Computed values

- CrSr₃N₃ (P6₃/m): PBE enthalpy of formation -0.85 eV/atom
- Sr₂H₂ClBr (P4mm), Cl-site Se, 1 in 4: PBEsol energy of substitution 2.88 eV
- Co₂PdPt (Pmmm), (110) surface plane, 8.7 Å film: r2SCAN+rVV10 work function 5.00 eV
- CoZrH₃ (Cmcm), (100) surface plane, 3.5 Å film: PBE film thickness (nucleus to nucleus) 2.229 Å, shortest interatomic distance 1.646 Å
- wurtzite ZnSe (P6₃mc), (101̄0) surface plane, 6.9 Å film: PBEsol E_vac − E_VBM 5.68 eV [lab value: ZnSe (phase not stated): ionisation energy = 6.82 eV (photothreshold)]
- Nb2Mo4IrPt (Pm), neutral Mo-on-Nb antisite (site 2 of 2), 32-atom cell, from the pure elements: LDA formation energy 0.44 eV
- monoclinic ZrLi₂O₃: PBE electron effective mass m* 0.77 mₑ
- Ga₂InScO₆ (R3): PBEsol direction-averaged optical dielectric constant 4.677, orientationally averaged refractive index in the long-wavelength limit 2.163, optical anisotropy Δn (n_e − n_o) -0.062
- Ti₄CN₃ (P4/mmm): LAK N(E) within ~0.4 eV of E_F 0.350 states/eV per atom
- Ca₃H₂I₄ (I4/mmm): r2SCAN enthalpy of formation -1.36 eV/atom
- Cu (Fm3̄m): PBE average volume per atom 12.1 Å3/atom [lab value: volume = 11.81 Å³/atom (diffraction)]
- MnTi2O4 (Fd-3m): PBEsol average volume per atom 10.8 Å3/atom
- full-Heusler AlFe₂Nb, (110) surface plane, 8.4 Å film: PBEsol (remark: doubtful: it includes the strain energy of another functional's geometry) specific surface energy 2.91 J m⁻²
- ordered W₀.₅Mo₀.₅S₂ (Cm), 2D sheet, 1 layer: PBE+D3(BJ) (remark: doubtful) electron effective mass m* 0.44 mₑ
- AlGa₂As₃ (P3m1): PBE+D4 calculated widest gap in the density of states around E_F 0.440 eV, calculated energy gap between occupied and unoccupied states 0.440 eV
- In2GaAs3 (P3m1), neutral Ga-on-In antisite (site 2 of 2), 24-atom cell, from the pure elements: PET-MAD-S 1.6 (machine-learned potential) formation energy -0.10 eV